First-principles data

* Sn2TiO4 in P42/mbc, As substituting for O (next to 1 Sn and 2 Ti), 1 in 16: DFT-LDA calculated widest gap near the Fermi level 0.363 eV, calculated gap between filled and empty levels 0.000 eV [experiment: Sn2TiO4 (P42/mbc): optical gap = 1.5 eV (roughly, the onset of the photovoltage, at an unstated temperature, by surface photovoltage spectroscopy, on a powder)]
* COZr$_4$ in #30: optPBE-vdW density of states within about 0.4 eV of the Fermi level 0.761 states/eV per atom
* AuCs$_3$O (10$\bar{1}$0) in #194, 6.7 Å thick layer: HSE calculated band gap 2.37 eV
* CrPd6Ga in P4/mmm, Pt substituting for Pd (next to 4 Cr and 8 Pd), 1 in 24: GGA-PBEsol substitution energy -0.28 eV
* Ir$_2$Sn$_3$ (100) in #15, 9.9 Å thick layer: GGA-PBEsol work function 4.30 eV
* Mn$_5$NbV$_4$ in #123: GGA-PBEsol density of states within about 0.2 eV of the Fermi level 0.417 states/eV per atom, shear modulus (Hill average) 112.0 GPa, Young's modulus (Hill average) 293.1 GPa, elastic constant C11 493.9 GPa, elastic constant C12 116.4 GPa, elastic constant C13 151.2 GPa
* Sr2LaAg6 in P6/mmm, (10-10) surface, 7.1 Å film: GGA-PBEsol surface energy 0.84 J/m2
* NaFeP in P4/nmm, (100) surface, 11.3 Å film: PBEsol+DMFT largest lasting moment of a d shell in the paramagnet 2.037 μB, largest instantaneous moment of a d shell 2.395 μB
* Ba3InSe4Cl in I4/mcm, Sn substituting for In, 1 in 4: PBEsol+D3(BJ) (remark: doubtful: the moment doesn't fit the electron count, so bands are partly filled on this k-mesh) net spin moment of the cell 0.743 μB, largest spin moment on one atom 0.150 μB
* A-Gd$_2$O$_3$: r²SCAN magnetic moment 2.80 μB/atom
* Ga$_3$Rh$_2$Ru in #164, neutral vacant gallium site (VGa) (next to 7 Rh and 1 Ru), supercell of 36 atoms: r²SCAN (remark: doubtful) density of states within about 0.4 eV of the Fermi level 0.320 states/eV per atom
* RuTa$_2$ (110) in #123, 9.0 Å thick layer: r²SCAN+SOC density of states within about 0.2 eV of the Fermi level 0.859 states/eV per atom